TaInAsSe [P3m1] by r2SCAN+rVV10 → volume 23 Å³/atom
zirconium silicon telluride [P4/nmm, tetragonal] by rev-vdW-DF2 → volume 22 Å³/atom; vs measured: volume 21.66 Å³/atom (295 K, diffraction)
Cu6Zn2Al [P-3m1, trigonal] by DFT-r2SCAN → volume 12 Å³/atom
Li2YZr2N4 [R-3m, rhombohedral] by DFT-r2SCAN → volume 11 Å³/atom
ScTeBr [Pmmn, orthorhombic] by rev-vdW-DF2 → volume 30 Å³/atom
FeCo3Ga4 [P4/mmm, tetragonal] by DFT-r2SCAN → volume 12 Å³/atom
MgPa2O6 [C2/c, monoclinic] by DFT-HSE06 → volume 12 Å³/atom
Y2AsN3 [Cm, monoclinic] by DFT-r2SCAN → volume 14 Å³/atom
TiTaO4 [Pc, monoclinic] by r2SCAN+U → volume 11 Å³/atom
ZrTaCN [P4/mmm] by DFT-r2SCAN → volume 12 Å³/atom
Zn8(NH2)8ClF7 [P1, triclinic] by DFT-r2SCAN → volume 11 Å³/atom
L12 Ni3Sn [Pm-3m] by DFT-PBEsol → volume 12 Å³/atom; vs measured: volume 13.03 Å³/atom (diffraction)
3R-tantalum disulphide by optB86b-vdW → volume 19 Å³/atom; vs measured: TaS2 (Fmm2): volume 35.06 Å³/atom (diffraction)
Ca2RuC6 [R-3m] by DFT-HSE06 → volume 16 Å³/atom
lutetium orthoborate [Cmcm, orthorhombic] by PBE0 → volume 13 Å³/atom; vs measured: LuBO3 (R-3c): volume 11.31 Å³/atom (diffraction)
TiSeO4 [Pna21, orthorhombic] by r2SCAN+rVV10 → volume 12 Å³/atom
Mg4PtCu [I422, tetragonal] by DFT-r2SCAN → volume 18 Å³/atom
ZnMn2WN4 [I-4, tetragonal] by DFT-HSE06 → volume 13 Å³/atom
SrInSn4 [Cmmm, orthorhombic] by DFT-PBEsol → volume 28 Å³/atom
FeBe2Al4 [Cmcm, orthorhombic] by DFT-r2SCAN → volume 13 Å³/atom
MgCu4P2 [R-3m, rhombohedral] by DFT-r2SCAN → volume 14 Å³/atom
K4GeTe4 [P-43n, cubic] by r2SCAN+rVV10 → volume 39 Å³/atom
Pd2Be3B [R-3m, rhombohedral] by DFT (LDA) → volume 9 Å³/atom
ordered Zr0.5Ti0.5Ru2Ge [P4/mmm, tetragonal] by DFT-HSE06 → volume 14 Å³/atom